[MS2] tetragonal SrBe2PAs (I4mm, tetragonal), neutral arsenic vacancy (V_{As}), 25-site supercell: calculated widest band gap in the vicinity of the Fermi level = 0.885 eV, calculated E_LUMO − E_HOMO = 0.000 eV
[DFT-HSE06] CdHgSeTe (Pmc21): calculated widest band gap in the vicinity of the Fermi level = 0.700 eV, calculated E_LUMO − E_HOMO = 0.700 eV
[DFT-HSE06] LiBeSb (Cmc21): calculated widest band gap in the vicinity of the Fermi level = 1.322 eV, calculated E_LUMO − E_HOMO = 1.322 eV
[rVV10] monoclinic VAl2Cl8 (C2/c, monoclinic): calculated widest band gap in the vicinity of the Fermi level = 1.741 eV, calculated E_LUMO − E_HOMO = 1.741 eV
[HSE06+D3(BJ)] trigonal ZrSn2Se6 (P-3m1, trigonal), neutral zirconium vacancy (V_{Zr}), 36-site supercell: calculated widest band gap in the vicinity of the Fermi level = 0.611 eV, calculated E_LUMO − E_HOMO = 0.021 eV
[DSH] orthorhombic Cd6Se5Te (Pmm2, orthorhombic), neutral tellurium-on-selenium antisite (Te_{Se}) (site 2 of 3), 24-site supercell: calculated widest band gap in the vicinity of the Fermi level = 1.646 eV, calculated E_LUMO − E_HOMO = 1.646 eV
[DSH] CdZnI4 (P-4m2), Br substituting for I (next to 2 Cd), 1 in 16: calculated widest band gap in the vicinity of the Fermi level = 4.224 eV, calculated E_LUMO − E_HOMO = 4.224 eV
[HISS] orthorhombic Ag2GeS3 (Cmc21, orthorhombic), rhenium replacing germanium (Re_{Ge}), 16.7% Re doping: calculated widest band gap in the vicinity of the Fermi level = 1.665 eV, calculated E_LUMO − E_HOMO = 1.665 eV, M_tot per cell = 1 Bohr magnetons, maximum local spin moment = 0.568 Bohr magnetons [observed: undoped Ag2GeS3 (Cmc21): band gap = 1.98 eV (optical absorption edge)]
[DFT (LDA)] monoclinic PTO (C2/c, monoclinic), phosphorus replacing oxygen (P_{O}) (site 2 of 3), 1 of 24 replaced: calculated widest band gap in the vicinity of the Fermi level = 1.326 eV, calculated E_LUMO − E_HOMO = 0.248 eV
[DFT-HSE06] monoclinic Mg3Cd5Te8 (Pm, monoclinic), neutral magnesium vacancy (V_{Mg}) (site 2 of 3), 32-site supercell (remark: doubtful: a missing or small moment may come from starting with too little spin, or none): calculated widest band gap in the vicinity of the Fermi level = 1.820 eV, calculated E_LUMO − E_HOMO = 0.000 eV
[DFT-HSE06] cubic ZrRuIrAl (F-43m, cubic): calculated widest band gap in the vicinity of the Fermi level = 0.707 eV, calculated E_LUMO − E_HOMO = 0.707 eV
[HISS] cooperite (platinum(II) sulfide), calcium replacing platinum (Ca_{Pt}), 1 of 16 replaced: calculated widest band gap in the vicinity of the Fermi level = 2.069 eV, calculated E_LUMO − E_HOMO = 2.069 eV [observed: undoped PtS (P42/mmc): band gap = 1.4 eV (powder, diffuse reflectance)]